Cu2MgSiSe4 (Pmn2_1, No. 31)
functional: r2SCAN meta-GGA
cell volume per atom: 22.0 Å³/atom
measured: volume = 21.98 Å³/atom (293 K, diffraction)

Bi2GeO5 (Cmc2_1, No. 36)
functional: r2SCAN meta-GGA
cell volume per atom: 14.7 Å³/atom
measured: volume = 14.46 Å³/atom (diffraction)

potassium sodium aluminum oxide (KNaAl2O4) (I-4, No. 82)
functional: r2SCAN meta-GGA
cell volume per atom: 13.3 Å³/atom

Pa-Rh-Cu compound PaRh2Cu (P4/mmm, No. 123)
functional: DFT (PBEsol)
cell volume per atom: 15.7 Å³/atom

LiAl(CO3)2 (R-3, No. 148)
functional: r2SCAN+rVV10
cell volume per atom: 8.5 Å³/atom

AuSbTe (Pca21)
functional: r2SCAN meta-GGA
cell volume per atom: 29.7 Å³/atom

SnBrF3 (P4/nmm, No. 129)
functional: rev-vdW-DF2
cell volume per atom: 19.9 Å³/atom

cesium rubidium hafnium chloride (CsRbHfCl6) (F-43m, No. 216)
functional: r2SCAN meta-GGA
cell volume per atom: 30.8 Å³/atom

Sr-Pd-Cd compound SrPdCd2 (Cmcm, No. 63)
functional: r2SCAN meta-GGA
cell volume per atom: 24.1 Å³/atom

Rb-Au compound RbAu3 (P-62m, No. 189)
functional: r2SCAN meta-GGA
cell volume per atom: 30.4 Å³/atom

K-Mg-Bi compound KMgBi (P4/nmm, No. 129)
functional: r2SCAN meta-GGA
cell volume per atom: 33.5 Å³/atom

rubidium sodium titanium telluride (RbNaTiTe3) (Cmcm, No. 63)
functional: r2SCAN+rVV10
cell volume per atom: 37.4 Å³/atom

cobalt ruthenium phosphide (CoRuP2) (Pmn2_1, No. 31)
functional: r2SCAN meta-GGA
cell volume per atom: 12.5 Å³/atom

TaPt6Sb (P21/m)
functional: r2SCAN meta-GGA
cell volume per atom: 16.2 Å³/atom

IrSbSe (Pca2_1, No. 29)
functional: r2SCAN meta-GGA
cell volume per atom: 20.1 Å³/atom

lithium zinc antimonide (Li2ZnSb) (Fm-3m, No. 225)
functional: r2SCAN+rVV10
cell volume per atom: 17.2 Å³/atom